Calculated properties

According to DFT-r2SCAN, cubic VNi [No. 221] has a length of lattice vector a of 2.914 angstrom, a mass density of 7.357 g/cm^3, a mean nearest-neighbour distance of 2.524 angstrom and a shortest Ni nearest-neighbor distance of 2.524 angstrom.

According to HSE12, monoclinic C22F14 [No. 14] (-3% biaxial strain in the (010) plane) has a calculated minimum direct energy gap of 1.458 eV and a harmonic average of the effective mass of holes over crystal directions of 3.730 m0. Experiment gives C22F14 (P21/c) an optical gap of 1.78 eV (film, spectroscopic ellipsometry).

According to HISS, orthorhombic Ni2AgCu5 [No. 25] (-2% uniaxial strain along [100]) has a volume of 12.1 Å^3/atom.

At the HISS level, B2 FeAl (-2% uniaxial strain along [110]) (remark: doubtful: the cells may be in different spin or electronic states, so their differences needn't come from the stated change) shows a magnetic moment per atom of 0.46 μ_B/atom.